Task: estimate the N12 result for B20 CoSi (P213) (-1.5% biaxial strain in the (110) plane).
Answer: energy relative to the unstrained structure 6.647 meV per atom and average in-plane stress (σxx + σyy)/2 (tensile > 0) -6.498 GPa

Task: estimate the DFT-HSE06 result for Ba2OTe (P4/nmm) (-2% biaxial strain in the (001) plane).
Answer: strain component in the direction normal to (001) 0.843 %

Q: What does PET-OMat-S (machine-learned potential) give for Ca2PdGa3Al4 (P-4m2)?
A: The frequency of the lowest Γ-point optical mode (negative values denote imaginary frequencies) is 51.13 1/cm.

Task: estimate the HSE06+D3 result for InSb₃S₂Te₄ (Pm) ((001) biaxial strain, ε = +2%).
Answer: lattice parameter along the a axis 7.344 Å, b lattice parameter 4.204 Å, c-axis lattice parameter 10.19 Å, density 5.696 g/cm³, mean distance to the closest neighbouring atom 2.737 Å and minimum first-shell distance around In 2.508 Å

Q: What does PET-OMat-S (machine-learned potential) give for MgHg₅SeTe₅ (P3m1)?
A: The ΔEf is -0.31 eV per atom.

Q: What does DFT-PBEsol give for MgHg₂Zn₃Te₆ (Pmm2)?
A: The speed of sound (shear waves, polycrystal) is 1.666 km s⁻¹ and the Debye characteristic temperature from elastic data is 177.2 K.

Q: What does DFT-r2SCAN give for NbPt₃ (Pmmn) ((001) biaxial strain, ε = +0.5%)?
A: The V/N is 15.8 A^3/atom.
As measured, unstrained NbPt3 (P21/m) has a volume of 15.35 Å³/atom (diffraction).

Task: estimate the DFT-r2SCAN result for Ga₂AlAs₃ (Cm).
Answer: directionally averaged hole effective mass (harmonic mean) 0.194 m_e and ΔE relative to the Cmc21 ordered structure (33% unlike pairs) 0.568 meV per atom

Task: estimate the GAM result for NiN₄H₆O₄ (C2/m) (at 4 GPa).
Answer: me* 1.57 m_e

Q: What does DFT-HSE06 give for Na₂CdBr₄ (Cmmm) (remark: doubtful)?
A: The directionally averaged hole effective mass (harmonic mean) is 1.896 m_e.

Task: estimate the DFT-PBEsol result for GeTeF₆ (R-3).
Answer: density 3.313 g/cm³, mean distance to the closest neighbouring atom 2.100 Å, lattice parameter along the a axis 6.061 Å, c-axis lattice parameter 14.85 Å and mean bond length between the Te site and its 6 nearest neighbours 2.086 Å

Task: estimate the DFT-r2SCAN result for Al₃Te₂Se₂ (C2/m) ((100) biaxial strain, ε = +1.5%).
Answer: lattice parameter along the a axis 12.66 Å, b lattice parameter 3.912 Å, c-axis lattice parameter 6.924 Å, density 4.843 g/cm³, mean distance to the closest neighbouring atom 2.613 Å and minimum first-shell distance around Al 2.537 Å